PET-OMat-S (machine-learned potential) gives Mn2CoNi (#47) a cell volume per atom of 11 A^3/atom.

PBE predicts that Ta3Nb4C7 (#12) has a cell volume per atom of 11 A^3/atom.

PBE gives Si5Ge3Sn2 (#160) a cell volume per atom of 24 A^3/atom.

Experiment gives unstrained ZnS (16-layer polytype, P63mc) a volume of 19.78 Å³/atom (diffraction). Stillinger-Weber (force field) gives 18R-ZnS (+1% biaxial strain parallel to (0001)) a cell volume per atom of 20 A^3/atom.